Calculated properties

We ran PBE+D3 on diamond cubic Si in Fd-3m and found that its ε(0) is 12.9. In the lab, it shows a static permittivity of 11.8 (pure). When orthorhombic BaGd$_{2}$ZnO$_{5}$ in Pnma, no. 62 is calculated with PBE+D3, the calculated VBM–CBM gap is 2.73 eV. We ran revPBE+D3 on Ag2Mo2O7 in P-1 and found that its ε(0) is 18.8. In the lab, it shows a static permittivity of 13.3 (ceramic, microwave frequency, sintered at 460 °C). When PrScO3 in Pnma (on the r2SCAN structure) is calculated with HSE06 (remark: 4f levels left out), the calculated VBM–CBM gap is 6.09 eV. When it is measured, the band gap is 4.74 eV. When B1 lithium fluoride is calculated with vdW-DF-cx (remark: without LO-TO splitting), the ω$_{max}$(Γ) is 313 cm⁻¹. In the lab, it shows a highest zone-centre phonon of 305.2 cm⁻¹. We ran r²SCAN0 on Tl2Hg3Se4 in C2/c and found that its formation enthalpy is -0.41 eV per atom. We ran r²SCAN+D4 on hcp magnesium and found that its compression modulus is 40 GPa. In the lab, it shows a bulk modulus of 35.4 GPa (isothermal). When cubic Pd$_{2}$ZrSn in Fm$\bar{3}$m, no. 225 is calculated with vdW-DF3-opt2, the mean atomic volume is 17.9 Å^3/atom.